TlCdSbBr6 (P312) / HISS / calculated electronic band gap: 3.55 eV
monoclinic WSnS4 (Cm), 2D form, 2 layers / HSE06 / calculated electronic band gap: 0.00 eV
o-silicon diphosphide (Pnma), 2D form, 1 layer / PBEsol+D3(BJ) / calculated electronic band gap: 1.41 eV; vs experiment: bulk SiP2 (Pnma): optical gap = 2.06 eV (5.5 K, A-exciton photoluminescence)
(001) orthorhombic BaCdS2 surface (Pnma), 13.8 Å film / HSE06 / calculated electronic band gap: 3.03 eV
BaBePH (P3m1), (11-20) surface, 17.9 Å film / HISS / calculated electronic band gap: 2.39 eV
(110) orthorhombic V2Rh3 surface (Immm), 6.5 Å film / r²SCAN+SOC / calculated electronic band gap: 0.00 eV
cubic Mn3Ge (Pm-3n) / HSE06 / calculated electronic band gap: 0.00 eV; vs experiment: Mn3Ge (phase not stated): band gap = 0 eV (a metal, no gap)
(111) cubic YbPt3 surface (Pm-3m), 7.0 Å film / SOGGA (remark: 4f levels left out) / calculated electronic band gap: 0.00 eV
(110) NaCl-type gallium nitride surface, 13.4 Å film / HSE06 / calculated electronic band gap: 1.04 eV; vs experiment: bulk GaN (P63mc): band gap = 3.5 eV (bulk)
MnPtGe (P-6m2), (11-20) surface, 8.5 Å film / PBEsol+DMFT / calculated electronic band gap: 0.00 eV
TaRh2, (001)-oriented slab, about 12 Å thick, with Co for the outermost Rh / PBEsol / calculated electronic band gap: 0.00 eV
hexagonal tungsten dinitride (WN2) (P6422) / HSE06 / calculated electronic band gap: 1.61 eV